First-principles data

Calculations on AgCuMg (Imma) with EAM (force field) yield an atomic volume of 17.5 Å³ per atom. Calculations on CdSSeZn (P3m1) with DFT-PBE yield an atomic volume of 24.6 Å³ per atom. Calculations on T′-CuLa2O4 (under uniaxial strain of +3.6% in the [110] direction) with PET-OMat-S (machine-learned potential) yield an atomic volume of 14.9 Å³ per atom. In experiments on unstrained CuLa2O4 (Cmce), the volume is 13.63 Å³/atom (diffraction). Calculations on Zn2SeTe (P3m1) (at 2 GPa) with MACE-MPA-0 (machine-learned potential) yield an atomic volume of 25.7 Å³ per atom. With DFT-PBE, we obtain for Mg2S3SeZn2 (Amm2) (biaxially strained by +1% in the (100) plane) an atomic volume of 22.8 Å³ per atom. Calculations on TlAlPAs (Pmm2) with PET-OMAD-S (machine-learned potential) yield an atomic volume of 24.8 Å³ per atom. With optB88-vdW, we obtain for c-BN an atomic volume of 6.0 Å³ per atom. As measured, it has a volume of 5.91 Å³/atom (diffraction). Calculations on Sm2Mn15Ni2 (R-3m) with DFT-PBE yield an atomic volume of 13.3 Å³ per atom. Calculations on rhombohedral KNbO3 (R3m) (biaxially strained by +1.6% in the (0001) plane) with PET-OMAD-S (machine-learned potential) yield an atomic volume of 13.2 Å³ per atom. In experiments on unstrained KNbO3 (P4mm), the volume is 12.98 Å³/atom (diffraction). Calculations on S3W (Pm-3m) (biaxially strained by -1.2% in the (111) plane) with optB88-vdW yield an atomic volume of 25.5 Å³ per atom. With DFT-PBE, we obtain for TiWSi4 (F222) an atomic volume of 13.9 Å³ per atom. With DFT-PBE, we obtain for CuInTe2 (P4/mmm) an atomic volume of 26.0 Å³ per atom. As measured, CuInTe2 (I-42d) has a volume of 29.33 Å³/atom (diffraction).